Calculated properties

Calculations on As4Sb2Zn3 (P2_1/c) with r2SCAN+rVV10 yield a V/N of 25.4 A^3/atom.
With r2SCAN, we obtain for BaCu2S3Sr (C2/c) a V/N of 23.6 A^3/atom.
With r2SCAN, we obtain for Al4MgO10Zn3 (Pmc2_1) (non-spin-polarized) a V/N of 9.8 A^3/atom.
With r2SCAN, we obtain for KN20Sr9Ti6V4 (P1) a V/N of 14.2 A^3/atom.
Calculations on IO6RuSr2 (Pmn2_1) with r2SCAN yield a mass density of 4.80 g cm⁻³, an energy above the convex hull of competing phases of 28 meV atom⁻¹ and a cohesive energy (E_coh) of 4.67 eV per atom.
Calculations on PbAlF7 (P2/c) with r2SCAN yield a computed E_g^dir of 2.68 eV.
Calculations on tin selenide (P-3m1) with vdW-DF3-opt2 yield a V/N of 30.0 A^3/atom. As measured, SnSe (Fm-3m) has a volume of 27.27 Å³/atom (diffraction).
Calculations on CrNb11O12 (I4/mmm) with r2SCAN yield a mass density of 7.11 g cm⁻³, an energy above the convex hull of competing phases of 26 meV atom⁻¹, a cohesive energy (E_coh) of 6.69 eV per atom and a total DOS at the Fermi energy of 0.30 per eV per atom.
Calculations on O5Ru2Zn (Pmn2_1) with r2SCAN yield a ΔH_f of -1.28 eV per atom.
With HSE06, we obtain for Fe2I3Te (P3m1) a ΔH_f of -0.43 eV per atom.
Calculations on CrH6MgSc (F-43m) with r2SCAN yield a net spin moment of 0.11 μB per atom.
With r2SCAN, we obtain for Sc2Si (P2/c) a V/N of 20.3 A^3/atom.
Calculations on the B2O7Sn2(100) surface (C2/m) with r2SCAN yield a surface energy σ of 0.92 J/m2.
Calculations on Au2O4Sr3 (P2_1/c) with r2SCAN yield a net spin moment of 0.00 μB per atom.
With r2SCAN, we obtain for Ba4CaGe (P4/mmm) a computed band gap of 0.00 eV.
With r2SCAN, we obtain for Ti3C (P63/mmc) a mass density of 4.53 g cm⁻³, an energy above the convex hull of competing phases of 66 meV atom⁻¹, a cohesive energy (E_coh) of 5.92 eV per atom and a total DOS at the Fermi energy of 0.61 per eV per atom.
Calculations on MnN3Nb2 (Cmcm) with r2SCAN yield a ΔH_f of -1.07 eV per atom.
Calculations on Ag2AlInTe4 (I-4) (light: sun, lifetime: 1, gap: HSE06, bands: semilocal) with AMSET (on r2SCAN's bands) yield an electron mobility (μ_e) of the cell's absorber of 785.9 cm²/Vs and a μ_p in the cell of 76.0 cm²/Vs.
With r2SCAN+rVV10, we obtain for AuCrSnTe5 (Pm) a ΔH_f of -0.24 eV per atom.
Calculations on CCuTa4 (Pm) with r2SCAN yield a ΔH_f of -0.30 eV per atom.
With r2SCAN+rVV10, we obtain for CuHfTaTe5 (P2_1/c) a mass density of 7.65 g cm⁻³, an energy above the convex hull of competing phases of 34 meV atom⁻¹ and a cohesive energy (E_coh) of 4.50 eV per atom.
Calculations on Cd3O6Rh (R-3) with HSE06 yield a computed band gap of 0.29 eV.
With r2SCAN, we obtain for Co2IrMn (P4/mmm) a V/N of 12.7 A^3/atom.
With r2SCAN+U, we obtain for Cu2NiO2 (C2/c) a max. atomic moment of 1.58 μB, a magnetisation μ_0M of 0.00 T and an energy gain of the FM state over the most stable alternative spin configuration of -2 meV per magnetic atom.